Computed values

BaSrPdGa (R3m), at 2 GPa / DFT (PBEsol) / lattice constant a: 4.381 Å / lattice parameter c: 22.91 Å / density: 5.247 g/cm3 / ⟨d_NN⟩: 2.885 Å
Sn3N4 (Pnma) / r2SCAN+SOC (remark: doubtful: it includes the strain energy of another functional's geometry) / ΔE_f: 0.27 eV per atom
ilmenite-type magnesium titanate / hybrid DFT (HSE06) / theoretical direct gap E_g,dir: 5.324 eV [experimental value: band gap 3.7 eV (geikielite)]
WGe2 (I4/mmm), +2% biaxial strain in the (001) plane, other dimensions held / hybrid DFT (HSE06) / near-Fermi-level density of states (DOS, window half-width ≈ 0.2 eV): 0.099 states/eV per atom / E(ε) − E(0): 17.50 meV/atom / average in-plane stress (tensile positive): 8.972 GPa
InGa6P7 (I-4m2) / evGW@r2SCAN / theoretical direct gap E_g,dir: 2.082 eV
Ti3Co (Immm) / hybrid DFT (HSE06) (remark: without LO-TO splitting) / ω_max(Γ): 306 cm⁻¹
CdTe (Cmc21) / DFT (PBEsol) / cell volume per atom: 34.2 Å³ per atom [experimental value: CdTe (F-43m): volume 34.01 Å³/atom (diffraction)]
KGaPH (P3m1) / DFT (LDA) / ΔE_f: -0.46 eV per atom